Calculated properties

compound  symmetry  system  functional  remark  result  measured
GaGe2Sb  I-42d  -  Boltzmann equation in r2SCAN+rVV10  -  off-diagonal share of the phonon thermal conductivity at 300 K (r2SCAN including dispersion interactions) 0.87 %; mean relative phonon linewidth at 300 K (dispersion-corrected r2SCAN) 0.6 %  -
CuBS2  I-42d  -  r2SCAN's bands fitted to HSE06's (with spin-orbit coupling)  -  SOC-included HSE06 gap of the input bands 2.76 eV  -
TiSnO4  I41md  NSP calculation  r2SCAN  -  calculated density 5.66 g cm⁻³; atomization energy per atom 5.77 eV/atom  -
Sb3SiSe6  R3  -  r2SCAN, from the optical spectrum  -  ħω_p (Drude) 1.95 eV  -
W2Fe3Si  P63/mmc  -  r2SCAN+DMFT at 600 K with a fixed double counting  -  visible light transmittance of a 10 nm metal film (DMFT) 16 %; Eg from paramagnetic DMFT optics 0.0 eV; ∫σ_DMFT(ω)dω/∫σ_band(ω)dω for ħω below 0.5 eV 88 %; α_DMFT(λ = 5000 nm) 33.0 per μm; DMFT-calculated reflectivity R at λ = 5000 nm 86 %; flat-surface solar absorptivity calculated by DMFT 38.5 %  -
NdFeGe2  P21/m  -  LDA  -  calculated density 8.14 g cm⁻³; formation energy ΔEcp relative to the most competing phases -16 meV atom⁻¹; N(EF) 0.39 per eV per atom  -
β-TaON  -  -  HSE06  -  computed smallest direct gap 3.37 eV  smallest direct gap 2.67 eV (powder, optical)
CaMg4Ir  Pmma  -  PBEsol  -  calculated density 4.01 g cm⁻³; formation energy ΔEcp relative to the most competing phases 16 meV atom⁻¹; N(EF) 0.51 per eV per atom  -
Gd3CuO6  P-1  temperature: 300, grain: 20  Boltzmann equation in the hybrid HSE06  without scattering by spins  average κL at 300 K (HSE06, BTE) 3.42 W/m·K; phonon thermal conductivity κph in the direction where it is lowest, from the Boltzmann equation with HSE06 at 300 K 2.92 W/m·K; ratio of largest to smallest principal lattice thermal conductivity at 300 K from the phonon Boltzmann equation at the HSE06 level 1.33; HSE06 mean lattice thermal conductivity κ_lat at 300 K including boundary scattering in 20 nm grains 1.99 W/m·K  -
Sr3As4  Fdd2  -  Boltzmann equation in r2SCAN  -  wave-like tunneling fraction of the lattice thermal conductivity at 300 K from the Boltzmann transport equation with r2SCAN 9.11 %; anisotropy factor κ_lat(max)/κ_lat(min) at T = 300 K from the BTE with the r2SCAN meta-GGA 1.11; 300 K lattice thermal conductivity (LTC) in the lowest-κ direction from r2SCAN Boltzmann transport calculations 1.56 W/m·K; r2SCAN BTE mode-averaged phonon linewidth normalized by frequency at 300 K 1.78 %; average lattice thermal conductivity at 300 K from the Boltzmann transport equation with r2SCAN 1.63 W/m·K  -
InGeBi  Pnma  -  r2SCAN+rVV10  -  calculated density 8.30 g cm⁻³; formation energy ΔEcp relative to the most competing phases 266 meV atom⁻¹; atomization energy per atom 2.84 eV/atom; N(EF) 0.47 per eV per atom  -
Sr2CuF6  Cmce  -  r2SCAN+U  the magnetic order is undecided  max. atomic moment 0.79 μ_B; μ_0M_s 0.09 T; energy gain of the FM state over the most stable alternative spin configuration 0.0 meV per magnetic atom  -
In4GeS3  I4/mmm  -  r2SCAN  -  ΔEf -0.44 eV/atom  -
Ba2PrInTe5  Cmc21  start: r²SCAN  G₀W₀@r2SCAN  4f levels left out  lowest direct Eg^QP (G0W0 from r2SCAN) 1.68 eV; lowest direct bandgap relative to the fundamental bandgap (one-shot GW from r2SCAN) 0.00 eV  -
Fe8Co  I4/mmm  -  PBEsol  -  average phonon-limited current spin polarization 35 %; maximum spin polarization of the phonon-limited current over all directions 36 %; magnitude of the mean phonon-limited current spin polarization 35 %; electron-phonon resistivity at 300 K along the direction of highest conductivity 7.02 uOhm cm  -
La4CoNi  Pmc21  -  r2SCAN  -  shear modulus μ 15 GPa; elastic modulus 40 GPa  -
ZnIn2SeS3  P2/m  -  r2SCAN  -  ΔEf -0.81 eV/atom  -
Sc2SbS  Pnma  -  Eliashberg theory (on r2SCAN's linear response, with PBEsol's spin-orbit correction)  -  Sommerfeld constant from r2SCAN with any spin-orbit coupling correction included 3.90 mJ/(mol K²); anisotropic Eliashberg Tc (r2SCAN, with any spin-orbit correction) 0.0 K; electron-phonon coupling parameter λel-ph 0.18; Tc from the isotropic Eliashberg equations using r2SCAN with any SOC correction applied 0.0 K; product λ⟨ω²⟩ of EPC constant and mean square phonon frequency in r2SCAN, with any SOC correction 111 meV²; logarithmic average phonon frequency ω_log in r2SCAN, including any spin-orbit correction 22.1 meV  -
Ti3Sn  Cmcm  -  r2SCAN  -  r.m.s. velocity on the Fermi surface 1.55 10⁵ m/s; plasma energy along the a direction 1.35 eV; ωp (E ∥ b) 1.66 eV; plasma frequency along the c axis 1.71 eV  -
Li2CuSn2(102)  I41/amd  -  r2SCAN+rVV10  -  γ_surf 0.97 J m-2  -
SrCo2In9(0001)  P6/mmm  NSP calculation  r2SCAN  -  γ_surf 0.80 J m-2  -
Cd3Nb6O11  P-3m1  -  r2SCAN+rVV10  -  calculated density 6.92 g cm⁻³; formation energy ΔEcp relative to the most competing phases 160 meV atom⁻¹; atomization energy per atom 6.00 eV/atom  -
Ta6W5Fe  Immm  -  r2SCAN  -  ratio of the two largest principal plasma energies (smaller/larger) 0.88; solar absorptance of a flat surface 35 %; visible light transmittance of a film 10 nm thick 23.3 %; −ε1/ε2 at 555 nm 0.03; reflectance at 555 nm 53 %; reflectance contrast between polarisations at 555 nm 1 points  -
C  Fd-3m  -  r2SCAN with the gap of HSE06, with independent particles  -  extinction coefficient k of the film at 193 nm 0.00; film RI at 193 nm 2.69  -
TaFeGe  Pnma  -  r2SCAN  -  V/N 14.5 Å³/atom  -
RhV2S4  C2/m  -  r2SCAN  -  calculated density 4.93 g cm⁻³; formation energy ΔEcp relative to the most competing phases 43 meV atom⁻¹; atomization energy per atom 4.83 eV/atom; N(EF) 0.46 per eV per atom  -
CsDyBeTe3  Cmcm  -  PBEsol, with HSE06's band energies  -  τm (holes) 8 fs; absolute value of the Seebeck coefficient S at p = 10¹⁸ cm⁻³ (p-type, same model) 460 μV/K; hole density-of-states effective mass (HSE06 bands) 0.77 mₑ; μW for holes 22 cm²/Vs  -
Mg4ZnSe5  Cmc21  temperature: 300, mass of: Zn, mass: 138.0  Boltzmann equation in r2SCAN, with Zn's mass set to 138  -  average lattice thermal conductivity at 300 K (BTE, r2SCAN) with the atomic mass of one element changed 7.29 W/m·K; phonon thermal conductivity κph in the highest-κ direction at 300 K, from the Boltzmann equation with r2SCAN and a modified mass for one element 9.37 W/m·K; lowest directional κL at 300 K (r2SCAN, phonon BTE, mass of one element altered) 5.80 W/m·K; κL,max/κL,min at 300 K (r²SCAN, BTE, mass of one element modified) 1.61; isotopically pure average lattice thermal conductivity at 300 K (r2SCAN, BTE, one element's mass changed) 7.65 W/m·K; mean relative phonon linewidth at 300 K (BTE, r2SCAN, one element's mass changed) 0.87 %  -
Ag2BeGeO4  Pc  temperature: 300, bands: hse06, carriers: holes, doping: 19  AMSET without the carriers' screening of phonons (r2SCAN's bands fitted to HSE06's, with spin-orbit coupling)  -  Seebeck coefficient calculated with AMSET at 300 K and a hole concentration of 10¹⁹ cm⁻³ 552 μV/K; peak thermoelectric power factor (PF) for holes calculated with AMSET at 300 K 2.7 μW/(cm K²); (S²σ)_max for hole doping along the highest-PF axis (AMSET, T = 300 K) 5.1 μW/(cm K²); p-type power factor anisotropy at 300 K (AMSET, best-axis peak over worst-axis value at the same doping) 4.2; ZT_max (p-type, T = 300 K, κph assumed) 0.08  -
TlSrI3  Cmcm  -  rev-vdW-DF2  -  calculated density 5.27 g cm⁻³; formation energy ΔEcp relative to the most competing phases 11 meV atom⁻¹  -
PdIn6Sn2  Amm2  -  r2SCAN+rVV10  -  calculated density 7.80 g cm⁻³; formation energy ΔEcp relative to the most competing phases 42 meV atom⁻¹; atomization energy per atom 3.16 eV/atom; N(EF) 0.42 per eV per atom  -
Cu2InAlSe2S2  P1  (10-1) surface  r2SCAN  -  γ_surf 0.50 J m-2  -